compound	space group	system	measured	theory	remark	result
orthorhombic CaTiO3	Pnma	-1% uniaxial strain along [001]	unstrained CaTiO3 (orthorhombic, Pnma): band gap 3.6 eV	r²SCAN	-	theoretical energy gap 2.88 eV
GaAl2B3N6	Cm	+1.5% uniaxial strain along [010]	-	SevenNet-l3i5+D3(BJ) (machine-learned potential)	-	energy difference ΔE with respect to the unstrained lattice 2.832 meV per atom; axial stress under uniaxial loading (tensile positive) 6.699 GPa
CoNiGeSi	Pmm2	+2.4% uniaxial strain along [001], other dimensions held	-	PET-OMat-S (machine-learned potential)	doubtful: it relaxed to a cell whose proportions differ from the given one's by over 8%	energy difference ΔE with respect to the unstrained lattice 6.547 meV per atom; axial stress under uniaxial loading (tensile positive) 6.961 GPa
C15 Mn2Zr	Fd-3m	-	-	GGA-PBEsol	-	net magnetic moment μ 0.46 Bohr magnetons per atom
rock-salt HfN	Fm-3m	-	-	AM05+SOC	-	DOS within ~0.2 eV of EF 0.298 states/eV per atom; average vF 10.88 10⁵ m/s
Sb2SrV	I4/mmm	-	-	GGA-PBE	not the ground state; doubtful: it includes the strain energy of another functional's geometry	formation energy -0.42 eV atom⁻¹
Mo3O12W	Pm	-	-	rev-vdW-DF2	-	conduction-band effective mass 0.87 m₀
Mo3S8Ti	P-6m2	-	-	rVV10	-	mass density 4.364 g/cm³; average distance from each atom to its closest neighbor 2.439 Å; length of lattice vector a 3.250 Å; c-axis length 24.63 Å; average distance from the S site to its 3 nearest neighbors 2.439 Å
Au5Rb	P6/mmm	-	-	LDA	-	DOS within ~0.2 eV of EF 0.206 states/eV per atom
CN3Nb4	P-3m1	-	-	GGA-PBE	-	DOS within ~0.4 eV of EF 0.405 states/eV per atom
Ge7Si	Cm	under 2 GPa	-	r²SCAN	-	theoretical minimum direct energy gap 0.266 eV
rock-salt CdS	Fm-3m	-	CdS (F-43m): highest zone-centre phonon 246 cm⁻¹ (film, 4.1 nm, 100 K, in situ resonant Raman)	LDA	without LO-TO splitting	maximum zone-center phonon frequency (no LO-TO splitting) 161 cm-1
C2HfSi	R3m	(0001)-plane biaxial strain: -1%	-	HSE06@PBE	-	theoretical energy gap 2.02 eV
AuO3Sc	C2/c	-	-	GGA-PBE	-	formation energy -1.74 eV atom⁻¹
Cd2Bi2Te5	P-3m1	+0.75% uniaxial strain along [1-100]	-	rev-vdW-DF2	-	volume 33.8 Å^3/atom
rock-salt EuO	-	-0.5% uniaxial strain parallel to [111]	-	MACE-MPA-0 (machine-learned potential)	-	energy difference ΔE with respect to the unstrained lattice 0.191 meV per atom; axial stress under uniaxial loading (tensile positive) -0.745 GPa
ScGe2SbTe5	P3m1	-3% biaxial strain in the (0001) plane	-	LDA	-	theoretical energy gap 0.19 eV
SiGe	Imm2	-	-	LDA	-	volume 20.6 Å^3/atom
SeSiSr3	P3m1	-	-	GGA-PBEsol	-	formation energy -0.89 eV atom⁻¹
moschelite (HgI)	I4/mmm	+0.75% uniaxial strain along [100]	-	r2SCAN+D3(BJ)	-	energy difference ΔE with respect to the unstrained lattice 0.010 meV per atom; axial stress under uniaxial loading (tensile positive) 0.014 GPa
CHfNbSi	R3m	-	-	GGA-PBE	-	formation energy -0.57 eV atom⁻¹
GeN2Zn	P3m1	-	GeN2Zn (Pna21): volume 11.40 Å³/atom (diffraction)	PET-OMat-S+D3(BJ) (machine-learned potential)	-	volume 11.7 Å^3/atom
Ge5N8Si	Cc	(001)-plane biaxial strain: -2.4%	-	HSE	-	theoretical energy gap 4.67 eV
Re8Ti3Zr	P3m1	+4.5% shear, axes [11-20] and [1-100]	-	PET-OMat-S (machine-learned potential)	-	energy difference ΔE with respect to the unstrained lattice 6.603 meV per atom; tangential stress 2.801 GPa